DFT results

fcc Cu (-2% [001] uniaxial strain) was studied in MEAM (force field), where its V/N equals 11.8 A^3/atom. As measured, unstrained Cu (Fm-3m) has a volume of 11.81 Å³/atom (diffraction).
CsNbCl6 (R-3) was studied in PET-MAD-S 1.6 (machine-learned potential), where its V/N equals 29.7 A^3/atom.